Simulation summary

crystal	space group	system	measured	functional	theoretical smallest direct gap [eV]
halite (NaCl)	-	(110) face, d_slab = 6.0 Å	bulk NaCl (Fm-3m): band gap = 8.97 eV	PBE	4.022
trigonal ordered Al₀.₅Ga₀.₅As	P3m1, trigonal	(112̄0) face, d_slab = 4.0 Å	-	PBE+D3(BJ)	1.989
HfZrS3Se	Cm	sheet, 1 layer	-	PBE+D3(BJ)	0.835
rhombohedral ordered Mo₀.₂₅W₀.₇₅S₂	R3m, rhombohedral	-	Mo0.25W0.75S2 (alloy, P63/mmc): optical gap = 1.9 eV (1 layer, reflectance contrast at room temperature)	PBE0@PBE	2.858
monoclinic ordered Cd₀.₆Hg₀.₂Zn₀.₂Te	Cm, monoclinic	(010) face, d_slab = 4.5 Å	-	HSE06@PBE	2.569
orthorhombic BN	Fmm2, orthorhombic	freestanding sheet, thickness of 2 layers	BN (hexagonal (layered), P63/mmc): smallest direct gap = 6.42 eV (film, 300 K, photocurrent excitation spectroscopy)	HSE06@PBE	5.754
rock salt RbCl	-	-	band gap = 8.3 eV	PBE	4.993
monoclinic AlCl₃	C2/m, monoclinic	freestanding sheet, 1 layer thick	-	PBE+D3	5.531
tetragonal ordered Zn₀.₅Cd₀.₅O	P4/mmm, tetragonal	(110) face, d_slab = 9.2 Å	-	r²SCAN	1.954
anatase HfO2	I41/amd	-	HfO2 (phase not stated): smallest direct gap = 5.9 eV	PBE0@PBE	7.299
RbSn3	P63/mmc	(0001) surface, 5.4 Å film	-	vdW-DF-cx	0.564
rhombohedral KYF₄	R3̄m, rhombohedral	(112̄0) face, d_slab = 4.0 Å	-	PBE	6.533
monoclinic WMo₂S₆	Cm, monoclinic	-	-	HSE06@PBE	1.955
tetragonal BiOI	P4/nmm, tetragonal	-	smallest direct gap = 1.94 eV (298 K, optical absorption)	HSE06@PBE	2.545
monoclinic ordered W₀.₅Mo₀.₅SSe	Cm, monoclinic	freestanding sheet, thickness of 3 layers	W0.5Mo0.5SSe (alloy, P63/mmc): optical gap = 1.74 eV (nanostructure, UV-Vis absorbance)	HSE06@PBE	0.983
CsCdBr3	P63/mmc	(10-10) surface, 19.8 Å film	bulk CsCdBr3 (P63/mmc): optical gap = 4.1 eV (experimental value quoted from earlier work)	HSE06@PBE	4.104